First-principles data

We ran r2SCAN+U+rVV10 on Br2 Co1 F2 Tl2 in C2/m and found that its enthalpy of formation is -1.48 eV/atom.
When a random alloy of Nb3In0.25Bi0.75 in Pm-3n is calculated with r²SCAN, the enthalpy of formation is -0.04 eV/atom.
When a random mixed crystal of Ir0.25Pt0.75Ge in Pnma is calculated with r²SCAN, the enthalpy of formation is -0.46 eV/atom.
When Pb3Bi2Se2S4 in R-3m is calculated with r2SCAN+rVV10, the enthalpy of formation is -0.57 eV/atom.
We ran r²SCAN on a random mixed crystal of Ta0.5Nb1.5GaC in P6_3/mmc and found that its enthalpy of formation is -0.60 eV/atom.
When a random alloy of TiSi0.5B0.5 in Pnma is calculated with r²SCAN, the enthalpy of formation is -0.75 eV/atom.
When low-temperature 4H-strontium manganite is calculated with r2SCAN+U, the enthalpy of formation is -2.55 eV/atom.
When calcium pyrovanadate (Ca2V2O7) in P-1 is calculated with r²SCAN, the enthalpy of formation is -3.02 eV/atom. In experiments on Ca2V2O7 (P-1), the formation enthalpy is -3083 kJ/mol (298 K, Kubaschewski's thermochemical tables).
We ran r²SCAN on a random mixed crystal of AlP0.108As0.892 in F-43m and found that its enthalpy of formation is -0.64 eV/atom.
When a random mixed crystal of Mo0.641W0.359S2 in R3m is calculated with r2SCAN+rVV10, the enthalpy of formation is -0.96 eV/atom.
We ran r2SCAN+rVV10 on a random mixed crystal of Hf0.629Zr0.371S2 in P-3m1 and found that its enthalpy of formation is -1.80 eV/atom.
When Mo3SCl7 in P3m1 is calculated with r2SCAN+U+rVV10, the enthalpy of formation is -1.20 eV/atom.